Simulation summary

Within PBEsol, AlAs2B4P3 (#44) is found to have a formation energy from the elements of -0.19 eV/atom.

Within OFR2, CaFeAuSi2 (I-4m2) (remark: not the ground state) is found to have an average DOS within approximately ±0.2 eV of the Fermi level of 0.676 states/eV per atom, a spin polarization near the Fermi level of -26.55 % and a maximum spin magnetic moment on a single atom of 1.952 μ_B.

Sb4SiTe7 (#164) was studied in PET-MAD-S 1.6 (machine-learned potential) (remark: doubtful: it includes the strain energy of another functional's geometry), where its formation energy from the elements equals -0.08 eV/atom.

Within r2SCAN+D4, C8H4As2 (#14) (at 4 GPa) is found to have a V/N of 11.6 A^3/atom.

FeRuZn6 intermetallic (#63) (+2.25% shear strain between [010] and [001]) was studied in SevenNet-0 (machine-learned potential), where its total energy per atom referenced to zero strain equals 0.600 meV/atom and its shear stress equals 0.625 GPa.

MgIr2Sn2 intermetallic (#59) was studied in HSE12s, where its computed E_gap equals 0.00 eV.

Within SOGGA11, Li3NbO4 (trilithium niobate) (#13) is found to have a computed E_gap of 4.22 eV.

AgCu2BiSe4 (silver copper bismuth selenide) (#121) was studied in SG4, where its average DOS within approximately ±0.2 eV of the Fermi level equals 0.591 states/eV per atom.

Cu2Sb-type MnAlGe (P4/nmm) (-0.5% uniaxial strain along [100]) was studied in rev-vdW-DF2+SOC, where its computed E_gap equals 0.00 eV. Experimentally, unstrained MnAlGe (P4/nmm) has a band gap of 0 eV (metallic, no gap).

c-boron nitride was studied in LDA, where its CBM effective mass equals 0.38 mₑ.

Within PBEsol, Li2O6SiW (#148) (R-3 order with 0% unlike pairs) is found to have a formation energy from the elements of -2.20 eV/atom.

KNaSr2Cl6 (R3) (+0.75% uniaxial strain along [11-20]) was studied in HSE06, where its computed lowest direct band-gap energy E_dir equals 6.648 eV, its total energy per atom referenced to zero strain equals 0.087 meV/atom and its uniaxial stress (tension positive) equals 0.155 GPa.

Zn2HgSe3 (zinc mercury selenide) (#1) was studied in PBEsol, where its reciprocal of the direction-averaged inverse hole effective mass equals 0.471 mₑ.

Within HSE06, VCu3 (Pm-3m) (remark: doubtful) is found to have a wavenumber of the lowest-lying optical phonon at the Brillouin zone centre (negative if imaginary) of 150.5 cm-1.

Within PBEsol, CNNbW (#6) (-0.5% biaxial strain in the (001) plane) is found to have a V/N of 12.6 A^3/atom.

LiAlSiGeO6 (P2) was studied in TASK, where its reciprocal of the direction-averaged inverse hole effective mass equals 2.556 mₑ.

C6Cl4Ru2S6 (#12) (at 2 GPa) was studied in rVV10, where its V/N equals 23.1 A^3/atom.

Sc3O (scandium oxide) (#167) was studied in SevenNet-l3i5 (machine-learned potential), where its GH equals 48.16 GPa, its isotropic Young's modulus in the Voigt–Reuss–Hill (VRH) scheme equals 127.4 GPa, its elastic tensor component C11 equals 187.9 GPa, its elastic tensor component C12 equals 80.98 GPa, its elastic tensor component C13 equals 85.06 GPa and its elastic tensor component C33 equals 198.2 GPa.

Within HSE06, MoF3 (Pm-3m) is found to have a maximum spin magnetic moment on a single atom of 2.624 μ_B. Experiment gives MoF3 (distorted ReO3 type, R-3c) an ordered moment of 3 μB (for Mo).

Rb2Ag2HfTe4 (C2/m) was studied in PBEsol, where its V/N equals 30.6 A^3/atom.

ordered Hf1.5Ti0.5Fe (#38) (on the lattice of Hf3TiRu2) was studied in rVV10, where its total magnetic moment per atom equals 0.17 Bohr magnetons per atom.

Within r2SCAN, FeCoB2 (Amm2) (+3% biaxial strain in the (100) plane) is found to have a total magnetic moment per atom of 0.32 Bohr magnetons per atom.

Within HSE06, UAuSb2 (P4/nmm) (remark: not the ground state) is found to have a formation energy from the elements of -0.67 eV/atom.

Within HSE06, Ir3Rh3Al2 intermetallic (#47) is found to have a wavenumber of the lowest-lying optical phonon at the Brillouin zone centre (negative if imaginary) of 71.70 cm-1.